HSE06@PBE run on wurtzite ZnSe [No. 186], under biaxial strain of -0.75% in the (0001) plane finished: theoretical smallest direct gap = 2.417 eV [measured: unstrained ZnSe (wurtzite, P63mc): band gap = 2.8 eV]
LDA run on ZrSiC₂ [No. 186] finished: density ρ = 4.608 g/cm3, mean distance to the closest neighbouring atom = 1.937 Å, length of lattice vector a = 3.331 Å, unit-cell parameter c = 10.75 Å, average distance from the Zr site to its 4 nearest neighbors = 2.121 Å
LDA run on SnSi₄C₅ [No. 119], under biaxial strain of -0.75% in the (100) plane finished: theoretical E_gap = 1.03 eV
rev-vdW-DF2 run on WSTe [P63mc] (remark: doubtful: it includes the strain energy of another functional's geometry) finished: heat of formation = -0.40 eV per atom
PBE+D3 run on KO₄Cl [No. 216], at 3 gigapascals finished: volume = 16.1 A^3/atom [measured: KO4Cl (F-43m) at ambient pressure: volume = 17.37 Å³/atom (diffraction)]
PBE run on SnSiSe₄ [No. 3] finished: direction-averaged hole mass mh (harmonic mean) = 1.034 m₀
r2SCAN run on In₅P₂As₃ [No. 44] finished: volume = 27.4 A^3/atom
PET-OMAD-S (machine-learned potential) run on Cd₄S₂SeTe [No. 6] finished: G_Hill = 14.72 GPa, isotropic Young's modulus in the Voigt–Reuss–Hill (VRH) scheme = 40.33 GPa, Poisson's ratio (Hill) = 0.370, longitudinal wave velocity of the polycrystalline aggregate = 3.642 km s⁻¹, isotropic aggregate VS = 1.654 km s⁻¹, elastic-constant Debye temperature TD = 183.2 K
HSE06+D3(BJ) run on GaIn₅Te₂Se₄, 2D slab (remark: doubtful) finished: IP = 6.02 eV
LDA run on K2TaSbO6 [P4/mmm] finished: heat of formation = -2.50 eV per atom
PBEsol run on InScY₂N₄ [No. 160], under biaxial strain of +2.4% in the (11-20) plane finished: me* = 0.34 m₀
PBE run on Cd₂MgSSe₂ [No. 164], using the MgPb₂SSe₂ cell parameters (remark: without LO-TO splitting) finished: maximum zone-center phonon frequency (no LO-TO splitting) = 217 cm-1
PBE run on V7WCN5 [Amm2], +5.4% shear strain between [100] and [010] finished: density of states N(E) averaged over approximately EF ± 0.4 eV = 0.575 states/eV per atom, strain energy per atom = 18.17 meV atom⁻¹, shear stress σs = 10.72 GPa
PBEsol run on LiInO2 [I41/amd], +2.4% biaxial strain in the (100) plane finished: strain energy per atom = 4.696 meV atom⁻¹, mean in-plane stress σ∥ (positive = tensile) = 3.148 GPa
SevenNet-0 (machine-learned potential) run on Ba2CoMoO6 [Fm-3m] finished: volume = 13.8 A^3/atom [measured: volume = 13.22 Å³/atom (diffraction)]
PBE+D3 run on 3C-SiC finished: me* = 0.29 m₀ [measured: electron mass = 0.31 m_e (zincblende)]